- NbO8TaY2 in #21, -1.2% uniaxial strain parallel to [001]: PET-MAD-S 1.6+D3(BJ) (machine-learned potential) V/N 14.6 Å3/atom
- ZrHfSi2 in Pmmm: LDA V/N 16.8 Å3/atom
- CsCl-type MnPt: r²SCAN (remark: not the ground state) V/N 15.1 Å3/atom; vs measured: MnPt (P4/mmm): volume = 13.79 Å³/atom (diffraction)
- AgLi7O4 in #8: SevenNet-0 (machine-learned potential) V/N 9.7 Å3/atom
- Ba2F6Mg in #164: PET-MAD-S 1.6 (machine-learned potential) V/N 16.5 Å3/atom
- Nb2ReS8W in #25, -2% (001) biaxial strain: rev-vdW-DF2 V/N 17.7 Å3/atom
- C3NbTa2 in #164: WC V/N 11.0 Å3/atom
- chalcopyrite-type zinc germanium diphosphide: WC V/N 19.8 Å3/atom; vs measured: volume = 20.05 Å³/atom (diffraction)
- BaMnO7Se2 in #40: PBE+U V/N 14.4 Å3/atom
- stannite CdCu2SnTe4: PET-OMat-S+D3(BJ) (machine-learned potential) V/N 29.6 Å3/atom
- BaO6PbZr2 in #25, +1% uniaxial strain parallel to [010]: PBEsol V/N 14.7 Å3/atom
- PdPt3Si4 in #6, +2% (010) biaxial strain: PBEsol V/N 15.0 Å3/atom
- In2TeSe in R3m: PBE+D3(BJ) V/N 31.9 Å3/atom
- MoS4Ti in #187: optB88-vdW V/N 18.8 Å3/atom
- BaInScSi2 in #65: PBE V/N 25.2 Å3/atom
- NiSi4Ti3 in #6, pressurized to 5 GPa: PBEsol V/N 13.3 Å3/atom